HNaO (Pbcm, orthorhombic) (+1.5% equibiaxial strain in (010)) was studied in mBJ, where its electron effective mass m* equals 0.59 m0. Within PBE+U, GeO4V2 (I2_12_12_1, orthorhombic) is found to have an atomic volume of 11 A^3/atom. Within PBE, CdS2Zn (P-4m2, tetragonal) (-3% equibiaxial strain in (001)) is found to have a lowest optical phonon frequency at Γ (imaginary shown as negative) of 59.93 cm^-1, an average ε_∞ of 6.154 and a long-wavelength refractive index n_∞ averaged over polarisation directions of 2.481. As measured, unstrained GaN (zincblende, F-43m) has a static permittivity of 9.3. Within PBEsol, zinc-blende GaN (+1.6% equibiaxial strain in (001)) is found to have a total (electronic + ionic) dielectric constant of 11. Within PBE, SSeTeZn3 (P3m1, trigonal) is found to have an atomic volume of 24 A^3/atom. Within PBEsol, F4NaY (R-3m, rhombohedral) (cell parameters taken from NaScF4) is found to have a total (electronic + ionic) dielectric constant of 7. Measurements on unstrained Si (Fd-3m) find a volume of 20.02 Å³/atom (diffraction). Si-II (uniaxial [110] strain of +4.5%) was studied in PBEsol, where its atomic volume equals 15 A^3/atom. Within LDA, Ge3Sn (R3m, rhombohedral) is found to have a density of electronic states g(E) within roughly 0.2 eV on either side of the Fermi level of 0.063 states/eV per atom. Ca3SiTe (P-6m2, hexagonal) was studied in PET-OMat-S (machine-learned potential) (remark: without LO-TO splitting), where its highest Γ-point phonon frequency equals 317 cm^-1. Within r2SCAN, GeNi3PdSi3 (Pm, monoclinic) (+1% equibiaxial strain in (100)) is found to have a maximum first-shell bond length around germanium of 2.715 Å and a lattice strain Δd/d_0 of the (100) planes of -0.806 %. Within PBEsol, monoclinic O2Zr (+0.8% equibiaxial strain in (010)) (remark: doubtful) is found to have a hole eff. mass (directional harmonic avg.) of 2.521 m0. Within r2SCAN, B3Ir2 (C2/m, monoclinic) (uniaxial [001] strain of -1.5%) is found to have a density of electronic states g(E) within roughly 0.2 eV on either side of the Fermi level of 0.285 states/eV per atom, an E_strained − E_unstrained of 1.406 meV atom⁻¹ and a stress along the uniaxial loading direction (positive for tension) of -3.054 GPa. In the lab, unstrained BaO (Fm-3m) shows a static permittivity of 34 (at 248 and 333 K, 600 MHz). B8 BaO (under biaxial strain of +1% in the (0001) plane, other dimensions fixed) was studied in PBE (remark: doubtful), where its total (electronic + ionic) dielectric constant equals 36. Al3Ga2N8Y3 (P3m1, trigonal) was studied in r2SCAN, where its theoretical E_gap equals 1.9 eV. InN2Sc (P4/mmm, tetragonal) (uniaxial [110] strain of -1%) was studied in PBEsol, where its E_strained − E_unstrained equals 1.067 meV atom⁻¹ and its stress along the uniaxial loading direction (positive for tension) equals -2.846 GPa. Within MACE-MPA-0 (machine-learned potential), LaNb2O8Y (C2, monoclinic) (uniaxial [010] strain of -1.5%) is found to have an E_strained − E_unstrained of 1.320 meV atom⁻¹ and a stress along the uniaxial loading direction (positive for tension) of -2.100 GPa.